formula & space group & case & method & result & experiment \\
\hline
orthorhombic Ca2In3 & Fdd2 & Zn atom occupying an In lattice site (site 1 of 2), substitution level 1/18 & DFT (r2SCAN) & lattice constant a 10.94 Å; lattice constant b 16.00 Å; lattice constant c 6.411 Å; mean distance from the doped site to its 10 nearest neighbours 3.237 Å; change in volume per atom -0.910 % & - \\
rocksalt indium monoselenide & Fm-3m & - & DFT (r2SCAN) & lattice constant a 5.863 Å; density 6.387 g/cm³; mean distance to the nearest neighbour 2.932 Å; shortest distance between two atoms 2.932 Å & InSe (phase not stated): density = 5.55 g/cm³ \\
monoclinic NbMo3S6Se2 & Pm & As atom occupying a Se lattice site (next to 1 Mo and 2 Nb), substitution level 1/4 & r2SCAN+D3(BJ) & lattice constant a 5.625 Å; lattice constant b 3.218 Å; lattice constant c 12.44 Å; mean distance from the doped site to its 3 nearest neighbours 2.608 Å; change in volume per atom -0.359 % & - \\
cubic PuZn2 & Fd-3m & W atom occupying a Pu lattice site, substitution level 1/8 & DFT-PBEsol & lattice constant a 7.439 Å; mean distance from the doped site to its 16 nearest neighbours 3.061 Å; change in volume per atom -3.795 % & - \\
trigonal CoPdCuSn & P3m1 & Al atom occupying a Co lattice site, substitution level 1/9 & DFT (r2SCAN) & lattice constant a 3.924 Å; lattice constant c 4.888 Å; mean distance from the doped site to its 8 nearest neighbours 2.606 Å; change in volume per atom 0.973 % & - \\
trigonal ScCuS2 & P3m1 & - & hybrid DFT (HSE06) & lattice constant a 3.741 Å; lattice constant c 6.074 Å; density 3.893 g/cm³; mean distance to the nearest neighbour 2.361 Å; mean distance from S to its 3 nearest neighbours 2.402 Å & a = 3.733, c = 6.098 Å (diffraction) \\
orthorhombic Ca2AsH & Cmcm & Pb atom occupying a Ca lattice site (12-fold site), substitution level 1/16 & DFT (r2SCAN) & lattice constant a 4.128 Å; lattice constant b 12.76 Å; lattice constant c 6.455 Å; mean distance from the doped site to its 2 nearest neighbours 2.351 Å; change in volume per atom 0.699 % & - \\
orthorhombic SrPd2SnAs & Cmme & - & DFT (r2SCAN) & lattice constant a 6.583 Å; lattice constant b 6.621 Å; lattice constant c 10.05 Å & - \\
trigonal W3MoS6Te2 & P3m1 & - & r2SCAN+D3(BJ) & lattice constant a 3.252 Å; lattice constant c 25.68 Å & - \\
tetragonal Zr3Zn4Se & I4/mcm & P atom occupying a Se lattice site, substitution level 1/4 & DFT (r2SCAN) & lattice constant a 7.366 Å; lattice constant c 10.27 Å; mean distance from the doped site to its 6 nearest neighbours 2.639 Å; change in volume per atom -0.780 % & - \\
RuTlOCl4 & - & S atom occupying a Cl lattice site in a sheet, substitution level 1/16 & DFT-PBEsol & lattice constant a 3.646 Å; lattice constant b 6.954 Å; height between the outermost atoms 3.620 Å; mean distance from the doped site to its nearest neighbour 2.246 Å; change in area per atom -1.418 % & - \\
monoclinic Mg2Cd3Zn3S8 & Pm & - & DFT (r2SCAN) & lattice constant a 6.483 Å; lattice constant b 3.973 Å; lattice constant c 13.93 Å & - \\